formula	symmetry	case	observed	functional	result
C3H5N9	#2	+1.5% biaxial strain in the (001) plane	-	r2SCAN+D3(BJ)	m_e* 2.40 mₑ
MnAlGe	#59	spins up-up-down-down	MnAlGe (P4/nmm): band gap = 0 eV (metallic, no gap)	hybrid DFT (HSE06)	calculated VBM–CBM gap 0.00 eV